r2SCAN meta-GGA predicts that FrCsPtH$_2$ (francium cesium platinum hydride) in P4/mmm, tetragonal (superlattice period 2 + 2) (remark: doubtful) has a hole mass (harmonic mean over directions) of 2.612 m_e. HSE06 hybrid DFT gives intermetallic TaWRh$_4$Ni$_2$ in Cm, monoclinic (superlattice period 2 + 2) a calculated band gap of 0.0 eV. GLLB-SC predicts that Ba$_2$SrMgS$_4$ (barium strontium magnesium sulfide) in P2/m, monoclinic has a calculated band gap of 4.2 eV. r2SCAN meta-GGA gives intermetallic PdRhAl$_4$ in P4/mmm, tetragonal (superlattice period 1 + 1) a formation energy of -0.7 eV per atom. GGA-PBEsol gives intermetallic Fe$_4$CoIr$_7$ in Cmmm, orthorhombic (remark: not the ground state) a formation energy of 0.0 eV per atom. vdW-DF gives Rb2Pb2AsBi in P3m1 an electron effective mass of 0.38 electron masses. MACE-MPA-0 (machine-learned potential) predicts that intermetallic Zr$_2$Ir$_3$Ni$_3$ in Pmmm, orthorhombic has an elastic Debye temperature of 396.9 K. mBEEF predicts that CoSi$_2$ (cobalt silicide) in I4/mcm, tetragonal has a density of states within about 0.4 eV of the Fermi level of 0.329 states/eV per atom. HSE06 hybrid DFT gives Sc$_2$TaNbN$_4$ (scandium tantalum niobium nitride) in R3m, rhombohedral (superlattice period 1 + 1) a calculated band gap of 0.4 eV. DFT-LDA gives Ga4AsPSb2 in C2/m (1 + 1 superlattice) (remark: doubtful: it includes the strain energy of another functional's geometry) a formation energy of 0.0 eV per atom. HSE06+D3(BJ) gives 3R-TaSe$_2$ a calculated band gap of 0.0 eV. In the lab, it shows a band gap of 0 eV (a metal, no gap). r2SCAN meta-GGA predicts that Ca2CdZnS4 in Pmm2 has an electron effective mass of 0.27 electron masses.